compound & space group & system & experiment & method & remark & average volume per atom [A^3/atom] \\
\hline
trigonal Bi2CaO6 & P-31m, no. 162 & +1% biaxial strain in the (0001) plane & - & BLYP+D3(BJ) & doubtful: it relaxed to a cell whose proportions differ from the given one's by over 8% & 15.4 \\
TaRuO4 & Cmmm & - & - & DFT (PBEsol) & doubtful & 11.1 \\
rhombohedral Ca2LaO6Ta & R-3, no. 148 & at 10 GPa & - & DFT (PBEsol) & - & 13.3 \\
alpha-Sn & Fd-3m & - & volume = 34.19 Å³/atom (diffraction) & r²SCAN+D3(BJ) & - & 34.8 \\
chalcopyrite BeP2Si & - & - & - & DFT (PBEsol) & - & 16.5 \\
PbTe & P63/mmc & -0.8% uniaxial strain along [11-20] & unstrained PbTe (Fm-3m): volume = 33.61 Å³/atom (298 K, diffraction) & HSE06 hybrid DFT & - & 35.1 \\
Zr3Co4Ge4 & Immm & -2.4% biaxial strain in the (001) plane & - & HSE06 hybrid DFT & - & 14.1 \\
orthorhombic Ge2SnV3 & Imm2, no. 44 & - & - & DFT (PBEsol) & doubtful: it relaxed to a cell whose proportions differ from the given one's by over 8% & 17.6 \\
Nb2WVC4 & Cm & - & - & HISS+SOC & - & 10.5 \\
cubic GeMg2 & - & - & - & DFT (PBEsol) & - & 21.4 \\
tetragonal Cd2InNaSe4 & I-42m, no. 121 & - & - & r²SCAN+D4 & - & 29.3 \\
tetragonal HfSbSc & P4/nmm, no. 129 & - & - & r2SCAN meta-GGA & - & 22.8 \\
rhombohedral Cd4SSeTe2 & R3m, no. 160 & -0.5% biaxial strain in the (0001) plane & - & DFT (PBEsol) & - & 30.0 \\
trigonal Al2As3B & P3m1, no. 156 & +2% biaxial strain in the (0001) plane & - & DFT (PBEsol) & - & 20.4 \\
trigonal Al2Ti3W & P-3m1, no. 164 & - & - & MS-PBEl & - & 16.0 \\
Ruddlesden-Popper Sr2TiO4 & I4/mmm & - & volume = 13.58 Å³/atom (diffraction) & r²SCAN+D3(BJ)-ATM & - & 13.5 \\
rock-salt CaO & Fm-3m, no. 225 & -2% biaxial strain in the (111) plane & unstrained CaO (Fm-3m): volume = 13.91 Å³/atom (diffraction) & PET-OMAD-S (machine-learned potential) & - & 13.1 \\
trigonal ordered Ga0.25Al0.75N & P3m1, no. 156 & at 5 GPa & - & PET-OMat-S (machine-learned potential) & - & 10.6 \\
Al5P2As2Sb & R3m & - & - & DFT (PBEsol) & - & 23.0 \\
tetragonal ErMg4Sr & I-4m2, no. 119 & - & - & PET-OMat-S (machine-learned potential) & - & 28.1 \\
orthorhombic CoNbPd & Imm2, no. 44 & - & - & HSE06 hybrid DFT & doubtful & 14.3 \\
cubic CrFe4Pd & F-43m, no. 216 & - & - & MS1 & - & 12.8 \\
AgBiSeF2 & Cmcm & - & - & PBE0+SOC & - & 22.2 \\
monoclinic CaMoO4 & P2/c, no. 13 & - & CaMoO4 (I41/a): volume = 12.98 Å³/atom (diffraction) & DFT (PBEsol) & doubtful: it relaxed to a cell whose proportions differ from the given one's by over 8% & 12.6 \\
cubic Cl6Cs2GeMg & Fm-3m, no. 225 & - & - & r2SCAN meta-GGA & - & 27.8 \\
Ti3Mo3PtAl & R3 & - & - & DFT-LDA & - & 14.9 \\
La3LuO6 & P3m1 & +3.6% uniaxial strain along [0001] & - & PET-OMat-S (machine-learned potential) & - & 15.9 \\
trigonal Ca3NbO9Sn2 & P-3m1, no. 164 & - & - & MACE-MPA-0 (machine-learned potential) & - & 13.5 \\
tetragonal BiF4Fr2H2Rb & I4/mmm, no. 139 & - & - & N12 & - & 23.9 \\
zinc-blende GaP & F-43m & - & volume = 20.24 Å³/atom (diffraction) & GFN1-xTB (tight binding) & - & 22.5 \\
monoclinic Mo3Se6TaTe2 & P2/m, no. 10 & - & - & r²SCAN+rVV10 & - & 22.4 \\
rhombohedral AsCuSiTe & R3m, no. 160 & - & - & r2SCAN meta-GGA & - & 23.4 \\